[r2SCAN+rVV10] Tl3OCl in C2/m: density = 8.854 g/cm³, mean distance to the nearest neighbour = 2.675 Å, lattice constant a = 12.31 Å, lattice constant b = 3.634 Å, lattice constant c = 11.18 Å, β of the conventional cell = 94.41 °
[PBEsol] scheelite-type hafnium germanate: lowest optical phonon at the zone centre (negative if imaginary) = 139.9 cm⁻¹
[PBEsol] double perovskite Ba2MgTeO6: bulk modulus = 125 GPa
[HSE12s] SnGe5C2 in Cmm2: density of states within about 0.2 eV of the Fermi level = 0.065 states/eV per atom
[HSE06] barium metaplumbate in I4/mcm, in the unit cell of BaZrO3: calculated band gap = 0.51 eV
[r2SCAN] MgAs2O4 in C2/m: mean electronic relative permittivity = 3.349, long-wavelength refractive index (mean over directions) = 1.830
[PET-OMAD-S (machine-learned potential)] MgPtRhIn in F-43m: lowest optical phonon at the zone centre (negative if imaginary) = 122.9 cm⁻¹
[r2SCAN+D3(BJ)] V2S3Se in Pm, in the unit cell of Mo2S3Se: net moment = 0.33 μB/atom
[SOGGA] TaIrZn in Imm2, in the unit cell of TaIrAu: density of states within about 0.2 eV of the Fermi level = 0.756 states/eV per atom, mean Fermi velocity = 3.561 10⁵ m/s, Drude plasma energy (mean over directions) = 4.369 eV, resistivity times mean free path, ρλ (mean over directions) = 10.65 10⁻¹⁶ Ω m²
[HSE06] CaPdGa2Pb in I4mm: density of states within about 0.2 eV of the Fermi level = 0.241 states/eV per atom
[PBEsol] trigonal barium disilicide in P-3m1: volume = 24.4 Å³/atom; vs measured: volume = 25.20 Å³/atom (diffraction)
[rVV10] SO3 in P21/c, +3% shear strain between [001] and [010] (remark: without LO-TO splitting): top optical phonon = 1429 cm-1
[HSE06] Au2CdZn in P4/mmm: lowest optical phonon at the zone centre (negative if imaginary) = 57.48 cm⁻¹
[r2SCAN] Sc3RhZn2 in P4/mmm: bulk modulus = 98 GPa
[HSE06] LaYCN2O2 in P3m1: lattice constant a = 3.855 Å, lattice constant c = 8.277 Å, density = 4.674 g/cm³, mean distance to the nearest neighbour = 1.827 Å, shortest distance from N to its first shell of neighbours = 1.222 Å, longest distance from N to its first shell of neighbours = 1.225 Å
[HSE06] LuOs2Al2B in P4/mmm (remark: without LO-TO splitting): top optical phonon = 652 cm-1
[PBEsol] Nb3W5 in Im-3m: phonon-limited resistivity at 300 K = 3.7 μΩ cm
[r2SCAN] NbCoRuSi2 in I-4m2: volume = 13.8 Å³/atom
[PBEsol] Cd5ZnS4Se2 in Cm (remark: doubtful): mean electronic relative permittivity = 6.732, long-wavelength refractive index (mean over directions) = 2.595
[r2SCAN] Zr3In in Pm-3n: bulk modulus = 101 GPa
[PBEsol] TaGa2Al in I4/mmm: elastic constant C13 = 68.82 GPa, elastic constant C33 = 272.2 GPa, elastic constant C44 = 90.84 GPa, Drude plasma energy (mean over directions) = 2.335 eV, Drude plasma energy (in the basal plane) = 2.049 eV, Drude plasma energy (along c) = 2.822 eV
[r2SCAN] MgZrIrIn in F-43m, +3% uniaxial strain along [110], other dimensions held (remark: without LO-TO splitting): top optical phonon = 293 cm-1
[PBEsol] InGa2Al2N5 in Imm2: mean electron mass = 0.19 m_e
[PBEsol] Ca2SbI in R-3m: static permittivity = 14.0
[r2SCAN] CuHg2InSe4 in I-4: energy of formation = -0.41 eV/atom
[HSEsol] HfFe5 in Cmmm: net moment = 2.06 μB/atom
[PBEsol] MgAg2GeS4 in I-4: lowest optical phonon at the zone centre (negative if imaginary) = 30.47 cm⁻¹
[LDA] SrMg2InAl in I4mm: energy of formation = -0.25 eV/atom
[r2SCAN] Rb2Na2MgZn3P4 in Fmm2: energy of formation = -0.56 eV/atom
[PET-OMat-S (machine-learned potential)] rubidium hexafluorobromate in R-3m, under biaxial strain of +3% in the (10-10) plane (remark: without LO-TO splitting): top optical phonon = 534 cm-1; vs measured: unstrained RbBrF6 (R-3): highest zone-centre phonon = 564 cm⁻¹ (powder, Raman spectroscopy at room temperature)
[r2SCAN-L] ZrSi2C3 in Imm2: mean electron mass = 0.35 m_e
[r2SCAN] Cd2SnPbGe2P2As2 in P1, under biaxial strain of -0.8% in the (100) plane: density of states within about 0.2 eV of the Fermi level = 0.059 states/eV per atom, energy relative to the unstrained cell = 0.978 meV/atom, mean in-plane stress, positive in tension = -0.827 GPa